LiUFe4Sb4 (Cmmm, no. 65) by DFT (PBEsol) => V/N 19 Å3/atom
Sn2ZrPbO6 (P4mm, no. 99), under 2.5 GPa pressure by DFT (r2SCAN) => computed VBM–CBM gap 2.2 eV
Mg3Cu2Zn2P4 (P-3m1, no. 164) by PET-MAD-S 1.6 (machine-learned potential) => lowest ω_opt(Γ) (< 0 if imaginary) 46.09 cm⁻¹
Fe4MnRuPt4Ni2 (P4mm, no. 99) by PET-OMat-S (machine-learned potential) => VRH shear modulus G 83.99 GPa, Hill-averaged Young's modulus 215.8 GPa, second-order elastic constant C11 296.7 GPa, second-order elastic constant C12 55.93 GPa, second-order elastic constant C13 137.7 GPa, second-order elastic constant C33 252.3 GPa
Cu3Nb2S8 (P-3m1) by PBEsol+DMFT => long-time d-shell moment in the paramagnet (maximum over sites) 0.074 μB, largest instantaneous d-shell magnetic moment 1.651 μB, quasiparticle mass enhancement 1.036
dinickel phosphide (Ni2P) (I4/mcm, no. 140) by BEEF-vdW => enthalpy of formation -0.3 eV per atom; vs experiment: Ni2P (P-62m): formation enthalpy = -44 kcal/mol (298 K)
double perovskite Cs2NaSmCl6, under 4 GPa pressure by DFT (PBEsol) => V/N 27 Å3/atom
NaIn3As2S2 (P-4m2, no. 115) by BEEF-vdW => V/N 29 Å3/atom
SrHgGeSe4 (Ama2), at 1 GPa by DFT (r2SCAN) => unit-cell parameter a 10.82 angstrom, lattice parameter b 10.73 angstrom, length of lattice vector c 6.687 angstrom, ρ 5.788 g/cm3, mean NN distance 2.502 angstrom, shortest Sr nearest-neighbour distance 3.161 angstrom; vs experiment: SrHgGeSe4 (Ama2): a = 10.838, b = 10.746, c = 6.638 Å (293 K, diffraction, on the paper's own axes); SrHgGeSe4 (orthorhombic, Ama2) at ambient pressure: density = 5.814 g/cm³ (153 K, calculated from the unit cell)
stannite Cu2CdGeTe4, +3% [110]/[001] shear strain by CAM-B3LYP => computed Eg (direct) 2.864 eV
AlCu5 (P2/m) by HSE12s => computed VBM–CBM gap 0.0 eV
YRh2B2C (I4/mmm, no. 139) by HSE12 => lowest ω_opt(Γ) (< 0 if imaginary) 111.2 cm⁻¹